Simulation summary

Compound	Space group	Case	Functional	Remark	Result	expt.
Sb2SeTe2	Pm	-	GGA-PBE	-	cell volume per atom 32.6 Å³/atom	Sb2SeTe2 (R-3m): volume 30.32 Å³/atom (302 K, diffraction)
YLuTa2O8	P2	Ti substituting for Ta (site 2 of 2), 1 in 4	MS2	doubtful: it includes the strain energy of another functional's geometry	ΔE_sub 2.14 eV	-